Calculated properties

With GW (G0W0@PBEsol), we obtain for cubic Rb2S a calculated smallest direct gap of 4.029 eV.
Calculations on CuPt-type In0.5Al0.5P with TPSS yield a calculated smallest direct gap of 1.651 eV. Experimentally, In0.5Al0.5P (alloy, F-43m) has a smallest direct gap of 2.69 eV (film, 5 K).
With mBJ, we obtain for alpha-quartz SiO2 (P3121) (+3.6% uniaxial strain along [0001]) a calculated smallest direct gap of 8.547 eV. Experiment gives unstrained SiO2 (P42/mnm) an optical gap of 8.75 eV (single crystal, 290 K, optical absorption threshold).
With WC, we obtain for α-Li2O (pressurized to 2 GPa) a calculated smallest direct gap of 5.488 eV.
Calculations on rock-salt AgBr (Fm-3m) (at 6 GPa) with HSE06 yield a calculated smallest direct gap of 4.189 eV. Measurements on AgBr (phase not stated) at ambient pressure find a smallest direct gap of 4.44 eV (4.2 K, exciton peak plus binding energy, optical absorption).
With PBEsol, we obtain for InScN2 (P-4m2) a calculated smallest direct gap of 1.929 eV.
With GW (G0W0@PBEsol), we obtain for rock salt MgS (#225) (ε_[110] = -1.5%, uniaxial) a calculated smallest direct gap of 5.166 eV.
Calculations on ordered AlP0.5Sb0.5 (#160) with PBEsol yield a calculated smallest direct gap of 0.478 eV.
Calculations on rock salt SrS (#225) (ε_[111] = +2.4%, uniaxial) with PBE yield a calculated smallest direct gap of 2.868 eV. When unstrained SrS (NaCl type, Fm-3m) is measured, the smallest direct gap is 4.83 eV (single crystal, 2 K, direct gap at X point).
With HSE06, we obtain for rhombohedral BaTiO3 (pressurized to 5 GPa) a calculated smallest direct gap of 3.571 eV. Experimentally, BaTiO3 (tetragonal, P4mm) at ambient pressure has a smallest direct gap of 3.13 eV (single crystal, 298 K, from k^2 extrapolation, optical absorption edge).
Calculations on CaAl2Si2-type BaMg2As2 (P-3m1) with HSE06@PBE yield a calculated smallest direct gap of 2.257 eV.
With HSE06@PBE, we obtain for Ga2InP3 (#119) a calculated smallest direct gap of 2.008 eV.